Calculated properties

Compound & Space group & Case & experiment & Method & Volume per atom [Å³ per atom] \\
\hline
WTi₃Si₄ & Pmm2 & +1% biaxial strain in the (001) plane & - & PET-MAD-S 1.6 (machine-learned potential) & 15 \\
TiGe & F-43m & - & - & GGA-PBEsol & 24 \\
NbTiN₂ & P-6m2 & - & - & r²SCAN & 10 \\
WMo₂ReSe₈ & Pmm2 & - & - & rev-vdW-DF2 & 20 \\
wurtzite aluminium nitride & P6₃mc & -0.5% biaxial strain in the (0001) plane & unstrained AlN (P63mc): volume 10.43 Å³/atom (diffraction) & r2SCAN+D3(BJ) & 10 \\
KEuAg₂As₂ & P-3m1 & - & - & GGA-PBEsol & 24 \\
Ba2BiNbO6 & Amm2 & - & - & MACE-MPA-0 (machine-learned potential) & 17 \\
InGaN2 & Cm & -4.5% uniaxial strain along [001] & - & GGA-PBEsol & 13 \\